Computed values

Task: estimate the LDA result for a sheet of 2H-WS2 [P63/mmc] (1 layer).
Answer: E_vac − E_CBM 3.95 eV
Measurements on WS2 (R3m) find an electron affinity of 3.62 eV (film, 1 layer, inverse photoemission with UPS).